chalcopyrite InGaP2 [I-42d], (110) surface, 8.0 Å film by HSE06@PBE → theoretical E<sub>gap</sub> 1.9 eV [experiment: InGaP2 (phase not stated): band gap = 1.83 eV (p-type layer in tandem cell)]
rhombohedral lithium iron germanide LiFe<sub>6</sub>Ge<sub>4</sub> [R-3m, #166] by PW91 → theoretical E<sub>gap</sub> 0.0 eV
rock-salt BaO [Fm-3m, #225] by DFT (PBE) → theoretical E<sub>gap</sub> 2.1 eV [experiment: band gap = 3.98 eV (NaCl structure, 2 K, direct, at X)]
3R-MoS<sub>2</sub>, free-standing 2D crystal, number of layers: 2 by DFT-LDA → theoretical E<sub>gap</sub> 1.2 eV
MoSeTe [P-3m1] by HSE06@PBE → theoretical E<sub>gap</sub> 0.8 eV
orthorhombic ordered In<sub>0.5</sub>Al<sub>0.5</sub>N [Pmc2<sub>1</sub>, #26] by GLLB-SC → theoretical E<sub>gap</sub> 2.4 eV [experiment: In0.5Al0.5N (alloy, wurtzite, P63mc): optical gap = 2.56 eV (film, sputtered on sapphire, degenerate n-type 10^20-10^21 cm-3, Burstein-Moss shifted)]
rhombohedral ruthenium iridium silicide RuIrSi<sub>4</sub> [R-3m, #166], (11-20)-oriented surface, 5.7 Å thick by DFT-LDA → theoretical E<sub>gap</sub> 0.0 eV
CdHg4Se5 [I-4m2] by AM05 → theoretical E<sub>gap</sub> 0.0 eV
zinc-blende CuCl [F-43m, #216], (110)-oriented surface, 7.5 Å thick by HSE06 hybrid DFT → theoretical E<sub>gap</sub> 3.3 eV [experiment: bulk CuCl (F-43m): band gap = 3.4 eV (0 K)]
alpha-NaS, (10-10)-oriented surface, 11.1 Å thick by HSE06@PBE → theoretical E<sub>gap</sub> 1.4 eV
orthorhombic cobalt nickel silicide CoNi<sub>2</sub>Si<sub>6</sub> [Immm, #71] by WC → theoretical E<sub>gap</sub> 0.0 eV
β-Si<sub>3</sub>N<sub>4</sub>, (0001)-oriented surface, 4.4 Å thick by DFT (PBE) → theoretical E<sub>gap</sub> 1.3 eV [experiment: bulk Si3N4 (amorphous): band gap = 5.0 eV (approximate value)]
wurtzite GaAs [P63mc] by PBE+D4 → theoretical E<sub>gap</sub> 0.4 eV [experiment: GaAs (F-43m): band gap = 1.43 eV (bulk)]
monoclinic titanium iridium oxide TiIrO<sub>4</sub> [P2<sub>1</sub>/c, #14] by DFT (PBE) → theoretical E<sub>gap</sub> 0.0 eV
orthorhombic Si<sub>9</sub>C [Imm2, #44], (100)-oriented surface, 7.3 Å thick by DFT-LDA → theoretical E<sub>gap</sub> 0.0 eV
monoclinic ZrSSe [C2/m, #12], free-standing 2D crystal, 1-layer by HSE06@PBE → theoretical E<sub>gap</sub> 1.7 eV [experiment: bulk ZrSSe (alloy, P-3m1): band gap = 1.32 eV (optical absorption)]
trigonal ordered Al<sub>0.5</sub>Ga<sub>0.5</sub>N [P3m1, #156], (11-20)-oriented surface, 4.8 Å thick by HSE06@PBE → theoretical E<sub>gap</sub> 2.7 eV
Ni<sub>2</sub>Ga<sub>2</sub>S<sub>4</sub>Br<sub>3</sub>Cl, free-standing 2D crystal by DFT (PBEsol) → theoretical E<sub>gap</sub> 0.0 eV
LiMgN [P42/mmc] by HSE06@PBE → theoretical E<sub>gap</sub> 3.3 eV [experiment: LiMgN (alloy, Fm-3m): band gap = 3.2 eV (photoacoustic spectroscopy)]
ScInN2 [Pmmn] by r2SCAN+rVV10 → theoretical E<sub>gap</sub> 2.2 eV
LaPt<sub>2</sub>GeSi, (010) thin film, ~11 Å thick ({100} of the parent tetragonal lattice), outermost La replaced by Sc by DFT (PBEsol) → theoretical E<sub>gap</sub> 0.0 eV
trigonal ordered In<sub>0.5</sub>Ga<sub>0.5</sub>S [P-3m1, #164], free-standing 2D crystal, number of layers: 3 by PBE+D3(BJ) → theoretical E<sub>gap</sub> 1.4 eV
ZrTi2FeNi2 [P21/m], (010) surface, 6.2 Å film by DFT (PBEsol) (remark: doubtful) → theoretical E<sub>gap</sub> 0.0 eV
zinc-blende ZnSe [F-43m], (110) surface, 8.0 Å film by HSE06@PBE → theoretical E<sub>gap</sub> 2.9 eV [experiment: bulk ZnSe (F-43m): band gap = 2.6 eV (0 K)]